formula	symmetry	system	observed	functional	theoretical band gap [eV]
Ba₄PBiO	I4mm, no. 107	-	-	HSE06	1.12
Ca₂CuO₃	Immm, no. 71	+2% biaxial strain in the (100) plane, other dimensions held	unstrained Ca2CuO3 (Immm): band gap 1.7 eV (electron spectroscopy)	r²SCAN	0.00
Nb5Ga	P2/m	+0.75% uniaxial strain along [100]	-	r²SCAN+D3(BJ)	0.00
MgCdZn₂S₄	Cm, no. 8	-	-	PBEsol+D3(BJ)	1.80
MgZnO2	I41/amd	-2.4% uniaxial strain along [001], other dimensions held	Mg0.5Zn0.5O (alloy): band gap 4.5 eV (film, metastable solid solution)	MGGAC	3.13
BeZnGe₂As₄	I4̄, no. 82	-	-	PBEsol	0.54
rhombohedral Al₄C₃	-	-1.5% uniaxial strain along [1-100]	unstrained Al4C3 (R-3m): band gap 2.0 eV (approximate value)	PBEsol	1.03
Al₃PSb₂	P3m1, no. 156	-	-	HISS+SOC	0.79
AlBN₂	R3m, no. 160	at 1.5 GPa	-	LAK	4.25
CaMgZn₂Cd	I4̄m2, no. 119	-	-	HSE06	0.00
InAl₄Sb₅	Imm2, no. 44	+3% biaxial strain in the (001) plane	-	r²SCANh	1.43
Ba₂Pd₂SiGe₅	Amm2, no. 38	+3.6% shear strain between [010] and [100]	-	HSE06	0.00
LaIrSi	P4/nmm, no. 129	-	LaIrSi (LaIrSi (ZrOS) type, P213): band gap 0 eV (a metal, no gap)	HSE06	0.44
RbCsAg₄P₂	I4̄m2, no. 119	-	-	TM	0.81
Rb₂La₂SSe₃	P3m1, no. 156	on the lattice of Cs2La2SSe3	-	evGW0@r²SCAN	3.72
In₂Ga₅N₇	I4̄m2, no. 119	-	-	HSE06	1.87
MgCu₄P₂	P4₂/mnm, no. 136	-2.4% biaxial strain in the (001) plane	-	HSE03	0.00
ScCu2GaO4	P-3m1	+2.25% biaxial strain in the (0001) plane	-	HSE06	2.29
Rb₃PSe₄	I4̄3m, no. 217	on the lattice of Rb3SbSe4	-	r²SCAN+SOC	2.25
Y2PTe	C2/m	-	-	optB88-vdW	0.00
Ga₂Al₃N₅	Imm2, no. 44	-	Ga2Al3N5 (alloy, P63mc): band gap 5.0 eV (film, 10 K, band-edge photoluminescence peak)	DD-r²SCANH	4.84
BaO	P63/mmc	-	BaO (Fm-3m): band gap 3.8 eV	HSE06	3.48
NaLi2Se8S	Imm2	-	-	HSE06	0.00
ZnGa₂SiAsP₃	Cm, no. 8	-	-	HISS	2.33
In₂Al₂P₃As	R3m, no. 160	-1.5% biaxial strain in the (0001) plane	-	DD-r²SCANH	1.52
FeNbVO₆	P1, no. 1	-	-	BEEF-vdW	0.20
ZrS₂	R3̄m, no. 166	at 1.5 GPa	ZrS2 (C6, P-3m1) at ambient pressure: band gap 1.68 eV (indirect)	HSEsol	1.22
AgAlS₂	P4̄m2, no. 115	-	AgAlS2 (I-42d): band gap 3.19 eV (the energy of the direct band-edge exciton, at 300 K, by thermoreflectance spectroscopy, on a single crystal)	rev-vdW-DF2	1.41
KZn₂BO₃Cl₂	R32, no. 155	+1.5% biaxial strain in the (0001) plane, other dimensions held	unstrained KZn2BO3Cl2 (R32): optical gap 6.39 eV (UV absorption)	HSE06	5.50
LuPt2Si2	I4/mmm	on the lattice of LuCr2Si2	-	PBEsol	0.00
In5N2As3	Imm2	-	-	PBEsol	0.00
K₄GaI₅	I4, no. 79	-	-	RS-DDH+SOC	4.85